We ran DFT (PBE) on ScSbSe3 [Immm] and found that its ρ is 5.242 g cm⁻³, its average distance from each atom to its closest neighbor is 2.743 Å, its unit-cell parameter a is 3.931 Å, its unit cell dimension b is 5.727 Å, its lattice constant c is 22.72 Å and its average of the 6 shortest interatomic distances from the Sc site is 2.793 Å.

We ran SCAN on Pt [Fm-3m] and found that its atomic volume is 15 Å³ per atom. Experiment gives it a volume of 15.08 Å³/atom (diffraction).

We ran DFT (PBE) on trigonal Hf₂TiCN₂ [P3m1, trigonal] (-0.5% (112̄0) biaxial strain) and found that its DOS within ~0.2 eV of EF is 0.300 states/eV per atom, its strain energy Es is 1.007 meV per atom and its average in-plane stress (σxx + σyy)/2 (tensile > 0) is -2.685 GPa.

When monoclinic selenium (Se) [C2/m, monoclinic] is calculated with DFT (r2SCAN), the atomic volume is 23 Å³ per atom. When Se (P21/c) is measured, the volume is 29.25 Å³/atom (150 K, diffraction).

We ran PET-OMAD-S (machine-learned potential) on orthorhombic NbTiSiGe [Pmmm, orthorhombic] and found that its lowest zone-centre optic mode frequency (negative when imaginary) is -40.04 cm-1.

We ran PET-OMat-S (machine-learned potential) on trigonal Sn₂Si₄C₅Ge [P3m1, trigonal] (remark: without LO-TO splitting) and found that its highest phonon wavenumber at q = 0 (without LO–TO splitting) is 828 cm-1.

When monoclinic CdMg₂ZnO₄ [Pm, monoclinic] is calculated with HSE06@PBE, the theoretical E_gap is 3.0 eV.

When HfZrO4 [R-3m] is calculated with rSCAN, the CBM effective mass is 1.11 m_0.

When tetragonal Al₃As₂Sb [I4̄m2, tetragonal] is calculated with PET-OMAD-S (machine-learned potential) (remark: without LO-TO splitting), the highest phonon wavenumber at q = 0 (without LO–TO splitting) is 359 cm-1.

When hcp gold [P6₃/mmc, hexagonal] is calculated with PET-OMat-S (machine-learned potential) (remark: without LO-TO splitting), the highest phonon wavenumber at q = 0 (without LO–TO splitting) is 135 cm-1.

When a sheet of GeSSe (+2% biaxial strain in its plane) is calculated with WC (remark: doubtful), the electron affinity is 6.3 eV.

When Ga6As3PSb2 [P1] (+1.5% biaxial strain in the (001) plane) is calculated with DFT (PBEsol), the atomic volume is 25 Å³ per atom.

We ran DFT (PBEsol) on monoclinic In₂GaYN₄ [Pm, monoclinic] (uniaxial strain ∥ [001]: -2%) and found that its mh* (harmonic average over directions) is 2.111 m_0, its strain energy Es is 2.712 meV per atom and its axial stress under uniaxial loading (tensile positive) is -2.792 GPa.

We ran vdW-DF-C09 on BaCd2CTe [P3m1] and found that its K0 is 54 GPa.

We ran SevenNet-0 (machine-learned potential) on trigonal scandium aluminate (ScAlO₃) [P3m1, trigonal] (at p = 10 GPa) (remark: without LO-TO splitting) and found that its highest phonon wavenumber at q = 0 (without LO–TO splitting) is 743 cm-1.

We ran SevenNet-l3i5 (machine-learned potential) on Fe2CoPd [P4/mmm] (remark: doubtful: it relaxed to a cell whose proportions differ from the given one's by over 8%) and found that its formation energy is -0.1 eV atom⁻¹.

When a sheet of BiIn2SbTe6 (-1% uniaxial strain along a shortest lattice vector) is calculated with HSEsol (remark: doubtful: the step to a band edge, which was taken from another method's bands, may not hold here), the electron affinity is 5.1 eV.

When tetragonal RbPbI₂Br [P4/mmm, tetragonal] (at p = 3 GPa) is calculated with PBE+D3, the atomic volume is 42 Å³ per atom.

We ran DFT (PBEsol) on rhombohedral GaAlO₃ [R3̄c, rhombohedral] and found that its unit-cell parameter a is 4.946 Å, its lattice constant c is 13.01 Å, its ρ is 5.229 g cm⁻³ and its average distance from each atom to its closest neighbor is 1.842 Å.

When tetragonal CsNaPb₂Br₆ [P4/mmm, tetragonal] is calculated with DFT (PBEsol) (remark: without LO-TO splitting), the highest phonon wavenumber at q = 0 (without LO–TO splitting) is 163 cm-1.

We ran PET-OMat-S (machine-learned potential) on trigonal Co₅Ag₆Au [P3m1, trigonal] (remark: without LO-TO splitting) and found that its highest phonon wavenumber at q = 0 (without LO–TO splitting) is 257 cm-1.

We ran DFT (PBEsol) on ScInO3 [R3c] (+2.4% biaxial strain in the (0001) plane) and found that its atomic volume is 12 Å³ per atom.

We ran LDA+U on Ni3SO6 [R3] (-0.75% biaxial strain in the (0001) plane) (remark: not the ground state) and found that its magnetization M is 0.6 Bohr magnetons per atom.

We ran RPBE on NbCo6Ge6 [P6/mmm] (remark: doubtful: it includes the strain energy of another functional's geometry) and found that its formation energy is -0.2 eV atom⁻¹.

We ran r2SCAN+D4 on trigonal In₃GaSe₄ [P3m1, trigonal] (-2% (0001) biaxial strain) and found that its mh* (harmonic average over directions) is 0.262 m_0.

When orthorhombic Pb₃HfTi₂O₉ [Pmm2, orthorhombic] is calculated with PW91 (remark: doubtful), the mh* (harmonic average over directions) is 0.526 m_0.

When a sheet of GeSb2Se4 is calculated with rev-vdW-DF2 (remark: doubtful), the electron affinity is 5.7 eV.

We ran PET-OMat-S (machine-learned potential) on Mn2SnS4 [Cmmm] (+2.4% biaxial strain in the (001) plane) and found that its strain energy Es is 6.464 meV per atom and its average in-plane stress (σxx + σyy)/2 (tensile > 0) is 2.071 GPa.

We ran HSE06@PBE on HfSnSe4 [P-3m1] (-0.8% biaxial strain in the (0001) plane) and found that its theoretical minimum vertical band gap is 1.648 eV.

We ran DFT (LDA) on Zn3CTe [Pmmm] (at 16 GPa) and found that its DOS within ~0.2 eV of EF is 0.196 states/eV per atom.

When triclinic AgScSTe [P1, triclinic] is calculated with DFT (LDA), the theoretical E_gap is 1.1 eV.

We ran DFT (r2SCAN) on monoclinic WMo₂ [C2/m, monoclinic] and found that its distance from tungsten to the closest atom in its first coordination shell is 2.731 Å and its longest W–neighbour distance in the first coordination sphere is 2.737 Å.